| crystal | symmetry | system | method | remark | result | experiment |
|---|---|---|---|---|---|---|
| GaCo$_{2}$Ru | Fm$\bar{3}$m, No. 225 | same cell size and shape as FeCo$_{2}$Ga | DFT (PBEsol) | without LO-TO splitting | highest Γ-point phonon frequency 272 cm^-1 | - |
| Ga$_{2}$AuPt$_{3}$Mg$_{4}$ | C2, No. 5 | (001) biaxial strain, ε = +2% | optB86b-vdW | - | DOS within ~0.2 eV of E$_{F}$ 0.310 states/eV per atom | - |
| Al$_{6}$GaSb$_{3}$As$_{4}$ | C2/m, No. 12 | - | DFT (PBEsol) | - | average volume per atom 20.3 Å³ per atom | - |
| BiMgAu | P3m1, No. 156 | - | DFT-LDA | - | DOS within ~0.2 eV of E$_{F}$ 0.389 states/eV per atom; Fermi velocity averaged over the Fermi surface 8.321 10⁵ m/s | - |
| ordered In$_{2}$S$_{0.5}$Se$_{2.5}$ | C2/m, No. 12 | - | r2SCAN+D3(BJ) | - | DOS within ~0.2 eV of E$_{F}$ 0.067 states/eV per atom | - |
| WY$_{6}$O$_{12}$ | R$\bar{3}$, No. 148 | (11$\bar{2}$0) biaxial strain, ε = -3% | mBJ | - | theoretical E$_{gap}$ 3.85 eV | - |
| Al$_{2}$B$_{3}$As$_{3}$Sb$_{2}$ | Imm2, No. 44 | P = 4 GPa | r2SCAN+D4 | - | DOS within ~0.2 eV of E$_{F}$ 0.064 states/eV per atom | - |
| Hg2Zn3S4Se | Imm2 | on the lattice of Cd2Zn3S4Se | r2SCAN meta-GGA | - | mean nearest-neighbour distance 2.395 angstrom; Hg-site bond length averaged over the 4 nearest neighbours 2.568 angstrom | - |
| molybdenum (Mo) | - | - | DFT (PBEsol) | doubtful: two programs disagree under PBEsol | λ$_{ep}$ 0.427 | electron–phonon coupling constant = 0.41 (by McMillan's formula, inverted McMillan formula from Tc and the Debye temperature) |
| ordered Rb$_{0.5}$K$_{0.5}$SbS$_{2}$ | C2, No. 5 | (001) biaxial strain, ε = +0.8% | DFT (PBEsol) | - | lowest ω$_{opt}$(Γ) (< 0 if imaginary) 42.53 cm^-1 | - |
| Ta$_{2}$Sr$_{4}$O$_{9}$ | P6$_{3}$/m, No. 176 | - | HSE06 hybrid DFT | - | theoretical E$_{gap}$ 5.96 eV | Ta2Sr4O9 (cubic): band gap = 4.81 eV (powder) |
| InLa$_{2}$Si | Fm$\bar{3}$m, No. 225 | same cell size and shape as La$_{2}$InGa | WC | - | DOS within ~0.2 eV of E$_{F}$ 0.881 states/eV per atom; Fermi velocity averaged over the Fermi surface 3.868 10⁵ m/s | - |
| Co2Zn2Ge | P-3m1 | - | HSEsol | - | lowest ω$_{opt}$(Γ) (< 0 if imaginary) 125.8 cm^-1 | - |
| Al$_{2}$BP$_{3}$ | Imm2, No. 44 | (001)-plane biaxial strain: +2.25%, cell clamped out of plane | DFT (PBEsol) | - | mean nearest-neighbour distance 2.142 angstrom; minimum first-shell distance around Al 2.358 angstrom; maximum distance from Al to its first-shell neighbors 2.402 angstrom | - |
| ZrSiC2 | P3m1 | at 2.5 GPa | HSE06 hybrid DFT | - | theoretical minimum direct band gap 1.439 eV | - |
| Fe$_{3}$SnGe$_{2}$ | P6/mmm, No. 191 | uniaxially strained by -1% along [11$\bar{2}$0] | DFT (PBEsol) | - | magnetization M 0.56 Bohr magnetons per atom | - |
| SnGa$_{2}$HgAs$_{4}$ | I$\bar{4}$2m, No. 121 | - | r2SCAN0 | - | theoretical E$_{gap}$ 0.89 eV | - |
| Ga$_{2}$Pt$_{2}$ScLa | P$\bar{3}$m1, No. 164 | - | PET-MAD-S 1.6 (machine-learned potential) | - | elastic constant C$_{44}$ 20.60 GPa; ν$_{H}$ 0.355; polycrystalline longitudinal elastic wave velocity v$_{l}$ 3.668 km s⁻¹; polycrystalline shear wave velocity 1.740 km s⁻¹; elastic Debye temperature θ$_{D}$ 215.2 K | - |
| RhIn$_{2}$Cu$_{3}$O$_{6}$ | C2/m, No. 12 | - | PET-OMAD-S (machine-learned potential) | - | polycrystalline shear wave velocity 2.364 km s⁻¹; elastic Debye temperature θ$_{D}$ 338.5 K | - |
| AlMgBa | I4/mmm, No. 139 | uniaxially strained by +1% along [110] | DFT (PBEsol) | - | lowest ω$_{opt}$(Γ) (< 0 if imaginary) 67.24 cm^-1 | - |
| CoF6Ir | R-3 | under 3 GPa | r2SCAN meta-GGA | without LO-TO splitting | highest Γ-point phonon frequency 562 cm^-1 | - |
| Au$_{5}$Lu | F$\bar{4}$3m, No. 216 | - | SevenNet-0 (machine-learned potential) | - | polycrystalline longitudinal elastic wave velocity v$_{l}$ 2.932 km s⁻¹; polycrystalline shear wave velocity 0.999 km s⁻¹; elastic Debye temperature θ$_{D}$ 125.3 K | - |
| InY$_{3}$O | Pm$\bar{3}$m, No. 221 | - | DFT (PBEsol) | - | lowest ω$_{opt}$(Γ) (< 0 if imaginary) 114.6 cm^-1 | - |
| MnPd2In | Fm-3m | -1.5% biaxial strain in the (001) plane | r2SCAN+SOC | - | theoretical E$_{gap}$ 0.00 eV | - |
| Mo$_{3}$V$_{2}$ | R$\bar{3}$m, No. 166 | - | HSE06 hybrid DFT | - | formation energy per atom -0.15 eV atom⁻¹ | - |
| Ni$_{2}$PdMoGe$_{2}$ | P4mm, No. 99 | - | SevenNet-0 (machine-learned potential) | - | average volume per atom 13.8 Å³ per atom | - |
| ordered HfSi$_{0.5}$Ge$_{0.5}$ | Pmn2$_{1}$, No. 31 | - | PET-OMat-S (machine-learned potential) | - | Hill-averaged shear modulus G$_{H}$ 74.61 GPa; polycrystalline Young's modulus (Hill) 189.4 GPa; highest phonon frequency at q = 0 for the cell used in the calculation 342.5 cm^-1; enthalpy of mixing ΔH$_{mix}$ from the Pnma end members HfSi and HfGe 15.87 meV atom⁻¹; ν$_{H}$ 0.270; polycrystalline longitudinal elastic wave velocity v$_{l}$ 4.709 km s⁻¹ | - |
| CaMg2Sb2 | P-3m1 | at 4 GPa | DFT (PBEsol) | - | average volume per atom 25.7 Å³ per atom | CaMg2Sb2 (P-3m1) at ambient pressure: volume = 28.51 Å³/atom (diffraction) |
| Mg2NiCu | Fm-3m | - | DFT (PBEsol) | - | elastic constant C$_{44}$ 71.99 GPa; ħω_p (directional average) 7.152 eV; orientationally averaged ρλ figure of merit 7.971 10⁻¹⁶ Ω m²; ν$_{H}$ 0.309 | - |
| HgSrKAs | F$\bar{4}$3m, No. 216 | - | DFT (PBEsol) | - | lowest ω$_{opt}$(Γ) (< 0 if imaginary) 57.59 cm^-1; birefringence Δn (n$_{e}$ − n$_{o}$) 0.000 | - |
| GaBiO$_{3}$ | Cm, No. 8 | - | DFT (PBEsol) | - | hole conductivity effective mass (directional harmonic mean) 0.869 m_0 | - |
| ScLa2Y | I-4m2 | - | HISS | - | Fermi velocity averaged over the Fermi surface 2.594 10⁵ m/s | - |